Formula, Symmetry, System, Method, Remark, Result, experiment
InAl3SbAs3, "P3m1, no. 156", -, PET-OMat-S (machine-learned potential), -, elastic constant C44 25.90 GPa; Poisson's ratio (Hill average) 0.269; Vickers hardness (empirical estimate) 4.564 GPa; longitudinal speed of sound in a polycrystal 4.760 km/s; transverse speed of sound in a polycrystal 2.674 km/s; elastic Debye temperature 296.7 K, -
C20H16Br2, "P-1, no. 2", -, r2SCANh, -, theoretical smallest direct gap 4.257 eV, -
mawsonite Cu6Fe2SnS8, -, under biaxial strain of -1.5% in the (001) plane, GGA-PBEsol, not the ground state, volume 17 Å³/atom, unstrained Cu6Fe2SnS8 (P-4m2): volume 18.22 Å³/atom (diffraction)
Pb2CdO3, "I4/mmm, no. 139", -, GGA-PBEsol, without LO-TO splitting, top optical phonon 438 cm-1, -
Nb2SiC, "P63/mmc, no. 194", -, PET-MAD-S 1.6 (machine-learned potential), -, volume 14 Å³/atom, -
Sc3S4, I-43d, -, LDA, -, density of states within about 0.4 eV of the Fermi level 0.632 states/eV per atom, -
Fr4CdP2, "R-3m, no. 166", -, r²SCAN, -, elastic constant C13 6.93 GPa; elastic constant C33 29.02 GPa; elastic constant C44 4.05 GPa; Poisson's ratio (Hill average) 0.317; longitudinal speed of sound in a polycrystal 1.976 km/s; transverse speed of sound in a polycrystal 1.023 km/s, -
La2FeCoO6, R-3, -1.5% uniaxial strain along [0001], r²SCAN, -, mean transverse strain 0.412 %, -
CuInCl4, "C2/m, no. 12", -, rev-vdW-DF2, -, mean electron mass 0.52 m_e, -
MgZn2Cl6, "C2/m, no. 12", "-2.25% equibiaxial strain in (001), other strain components zero", r2SCAN+rVV10, doubtful, hole mass (harmonic mean over directions) 1.094 m_e, -
CoIn6, "P4/mmm, no. 123", uniaxial strain ε = -1% along [100], BEEF-vdW, -, density of states within about 0.2 eV of the Fermi level 0.642 states/eV per atom, -
NiCo2HfO6, "R3, no. 146", under biaxial strain of +2.4% in the (0001) plane, GGA-PBEsol, -, lattice constant a 5.098 Å; lattice constant c 12.86 Å; density 7.765 g/cm³; mean distance to the nearest neighbour 1.942 Å; shortest distance from Co to its first shell of neighbours 1.917 Å; longest distance from Co to its first shell of neighbours 1.981 Å, -
ErSBr, Pmmn, -, rVV10, -, energy of formation -2.2 eV/atom, -
LuCu2As2, "P-3m1, no. 164", -, MACE-MPA-0 (machine-learned potential), -, lowest optical phonon at the zone centre (negative if imaginary) 70.49 cm⁻¹, -
C4Cl3CoO4Ge, "R3, no. 146", pressurized to 0.5 GPa, rVV10, -, lowest optical phonon at the zone centre (negative if imaginary) 63.34 cm⁻¹, -
Sr2Cu3O5, "Cmmm, no. 65", "+1.6% strain along the [100] axis, no transverse cell relaxation", HSE, -, "density of states within about 0.2 eV of the Fermi level 0.258 states/eV per atom; energy relative to the unstrained cell 2.725 meV/atom; uniaxial stress, positive in tension 3.942 GPa", -